Within PBEsol, Hg3Tl2Te4 (C2/c) is found to have a volume of 31.1 Å³ per atom. In experiments on it, the volume is 31.42 Å³/atom (293 K, diffraction). ZnTmCsTe3 (Cmcm) (structure relaxed with r2SCAN+rVV10) was studied in an optimally tuned hybrid (remark: 4f levels left out), where its calculated least direct gap equals 2.69 eV. Within PBE+D3, thortveitite-type Mn2P2O7 (C2/m) (remark: D3 may have made this false; in its own antiferromagnetic order) is found to have a net moment of 0.00 μB per atom. Within r²SCANh, alpha-LiBO2 is found to have a volume of 9.2 Å³ per atom. Experiment gives it a volume of 9.26 Å³/atom (diffraction). Within LAK, SnVRh2 (I4/mmm) is found to have a lattice constant a of 4.237 Å and a lattice constant c of 7.147 Å. In the lab, it shows a = 4.062, c = 7.291 Å (tetragonally distorted Heusler). Within PBEsol, antifluorite Li2Se (Fm-3m) is found to have a calculated least direct gap of 3.36 eV. Within HSEsol, beta-CdP2 is found to have a volume of 22.7 Å³ per atom. In experiments on CdP2 (P43212), the volume is 23.04 Å³/atom (diffraction). Within r²SCAN0, rutile-type CoF2 is found to have a spin moment of Co of 2.67 μB. Measurements on it find an ordered moment of 2.57 μB (for Co, at a low temperature). B2 TiNi (Pm-3m) was studied in optB88-vdW, where its volume equals 13.5 Å³ per atom. Experimentally, TiNi (P21/m) has a volume of 13.68 Å³/atom (diffraction). Within MS2, calcite-type ZnCO3 is found to have an isotropic shear modulus of 54.1 GPa, an isotropic Young's modulus of 143 GPa, an isotropic Poisson's ratio of 0.321, an elastic constant C11 of 257 GPa, an elastic constant C12 of 120 GPa and an elastic constant C13 of 82.3 GPa. BaNd2CuO5 (P4/mbm) was studied in RPBE, where its electronic permittivity equals 5.56. KF (Fm-3m) was studied in r²SCAN (remark: without LO-TO splitting), where its top optical phonon equals 193 cm⁻¹. In experiments on it, the highest zone-centre phonon is 185.8 cm⁻¹. Within SCAN, AlCl3 (C2/m) is found to have an energy of formation of -1.81 eV per atom. When it is measured, the formation enthalpy is -706 kJ/mol, or -1.83 eV/atom (298 K). Within r²SCANh, chalcopyrite ZnSiP2 is found to have an isotropic shear modulus of 60.6 GPa, an isotropic Young's modulus of 150 GPa, an isotropic Poisson's ratio of 0.237, an elastic constant C11 of 152 GPa, an elastic constant C12 of 63.2 GPa and an elastic constant C13 of 69.1 GPa. Within r²SCAN+D3, BiTaO4 (Pnna) is found to have a lattice constant a of 5.639 Å, a lattice constant b of 11.750 Å and a lattice constant c of 4.963 Å. Experiment gives BiTaO4 (Pnna) a = 5.638, b = 11.773, c = 4.961 Å (diffraction, on the paper's own axes). Within PBE+D3, Reuss's bound, as under hydrostatic pressure, 1T-VSe2 is found to have a bulk modulus of 40 GPa. In experiments on it, the bulk modulus is 46.5 GPa (1T trigonal, 300 K, high-pressure powder x-ray diffraction).